| crystal | symmetry | case | functional | volume [Å³/atom] | lab value |
|---|---|---|---|---|---|
| L12 Ni3V | - | - | HSE06 hybrid DFT | 11 | Ni3V (I4/mmm): volume 11.31 Å³/atom (diffraction) |
| Ru3Si2 | P-3m1 | - | SCAN | 14 | - |
| Ga2SiTe | I-42d | under uniaxial strain of +2% in the [001] direction | DFT (PBEsol) | 26 | - |
| MgPbC2O6 | R-3 | - | DFT (PBEsol) | 12 | - |
| NaCsO2Cl | Cm | - | DFT (PBEsol) | 23 | - |
| Mg2SSe | R-3m | under 5 GPa pressure | DFT (PBEsol) | 18 | - |
| Ni2KSe2 | I4/mmm | - | DFT-LDA | 18 | volume 20.49 Å³/atom (diffraction) |
| Al2In2N3As | Pm | - | r2SCAN meta-GGA | 15 | - |
| Zn2Cd2S3Se | Pmm2 | - | PET-OMat-S (machine-learned potential) | 24 | - |
| Ba5P4 | Cmce | under biaxial strain of -1.5% in the (001) plane | r2SCAN meta-GGA | 32 | unstrained Ba5P4 (Pnma): volume 32.10 Å³/atom (diffraction) |
| AgSbSn2 | P4/mmm | - | WC | 24 | - |
| Hg2MgS3 | Cc | under uniaxial strain of +1.2% in the [010] direction | HSE06 hybrid DFT | 25 | - |